PdCs2Br3Cl (Amm2) | LDA (remark: doubtful) | conduction-band effective mass 1.00 m_0
rutile NiF2 (P4_2/mnm), (001) in-plane biaxial strain of +1.6% | PBEsol | largest single-site spin moment (m_max) 1.615 μB | E(ε) − E(0) 2.512 meV atom⁻¹ | average in-plane normal stress (+ tensile, − compressive) 2.617 GPa [experiment: unstrained NiF2 (rutile with small orthorhombic distortion below TN, P42/mnm): ordered moment = 1.96 μB (single crystal, for Ni, 10 K, high-energy nonresonant magnetic x-ray diffraction)]
calcite-type NaNO3, (0001) in-plane biaxial strain of -2% | PBE+D3 | average volume per atom 12.4 Å³/atom [experiment: unstrained NaNO3 (R-3c): volume = 12.28 Å³/atom (diffraction)]
zinc-blende SnC | r2SCAN (remark: doubtful: it includes the strain energy of another functional's geometry) | ΔH_f 0.70 eV/atom
wurtzite MgTe (P6_3mc), (11-20) in-plane biaxial strain of +2.4% | PBE | E(ε) − E(0) 6.572 meV atom⁻¹ | average in-plane normal stress (+ tensile, − compressive) 1.299 GPa
HgPbSeTe (P6_3mc) | r2SCAN+D3(BJ) | calculated direct gap E_g,dir 0.740 eV
Zn2CdSe3 (P6_3mc) | PBEsol | second-order elastic constant C33 112.6 GPa | second-order elastic constant C44 18.40 GPa
TaTiO4 (P-4m2), at a pressure of 16 GPa | HSE06 | largest single-site spin moment (m_max) 0.698 μB
Si4C3Ge (R3m) | r2SCAN+rVV10 | ΔH_f 0.02 eV/atom
LuCaNa3Se4 (P-43m) | SevenNet-l3i5 (machine-learned potential) | ΔH_f -1.25 eV/atom
MoW6 (R-3), (0001) in-plane biaxial strain of +3% | MACE-MPA-0 (machine-learned potential) | average volume per atom 16.5 Å³/atom
Co3Ge2 (P-6m2), [0001] axis strained uniaxially by -1.5% | optB88-vdW | magnetization M 0.36 μB per atom
MoZrN2 (P-3m1), at a pressure of 2.5 GPa | PBEsol (remark: doubtful) | N(E) within ~0.2 eV of E_F 0.319 states/eV per atom
cubic TiSrO3, (110) in-plane biaxial strain of -3.6% | PBE | mass density 5.234 g/cc | mean distance to the closest neighbouring atom 2.081 angstrom | distance from strontium to the closest atom in its first coordination shell 2.687 angstrom | maximum first-shell bond length around strontium 2.852 angstrom | perpendicular strain ε_⊥ along the (110) normal 2.328 % [experiment: unstrained TiSrO3 (Pm-3m): density = 5.13 g/cm³ (specific gravity)]
PtTe2, sheet, +2.25% uniaxial strain along the shortest lattice vector, other dimensions fixed | r2SCAN | electron affinity (EA) 4.09 eV
Al2CS (R3m) | PBE+D3 | reciprocal of the direction-averaged inverse hole effective mass 0.479 m_0
TlKCl2 (P-3m1) | PBE | reciprocal of the direction-averaged inverse hole effective mass 1.216 m_0 | G_H 8.12 GPa | E_Hill 21.68 GPa | second-order elastic constant C11 27.72 GPa | second-order elastic constant C12 17.61 GPa
BiSeI (Pnma) | PBE+D3(BJ) | cell parameter a 8.657 angstrom | lattice parameter b 4.209 angstrom | c 10.51 angstrom | mass density 7.197 g/cc | mean distance to the closest neighbouring atom 2.918 angstrom | distance from bismuth to the closest atom in its first coordination shell 2.754 angstrom [experiment: a = 8.697, b = 4.221, c = 10.574 Å (293 K, diffraction, on the paper's own axes), density = 7.16 g/cm³ (298 K, X-ray)]
MoSeTe (P6_3mc) | PBE+D3(BJ) | bulk modulus B_0 53 GPa
Ni3Pt2Fe5 (P4/mmm), (001) in-plane biaxial strain of +0.5% | PBEsol | N(E) within ~0.2 eV of E_F 0.748 states/eV per atom | spin polarization near E_F -50.24 % | largest single-site spin moment (m_max) 2.736 μB | E(ε) − E(0) 0.554 meV atom⁻¹ | average in-plane normal stress (+ tensile, − compressive) 1.481 GPa
GaSe, sheet | PBE+D3(BJ) | softest optical mode frequency at q = 0 (negative if unstable) 53.06 cm-1
Ag3Nb (Pm-3m), in the unit cell of VAg3 | PBE | calculated VBM–CBM gap 0.00 eV
shcherbinaite (V2O5), (100) in-plane biaxial strain of -0.5% | PBE | conduction-band effective mass 3.02 m_0
Al4MoNb (F222), at a pressure of 5 GPa | PBEsol | N(E) within ~0.2 eV of E_F 0.803 states/eV per atom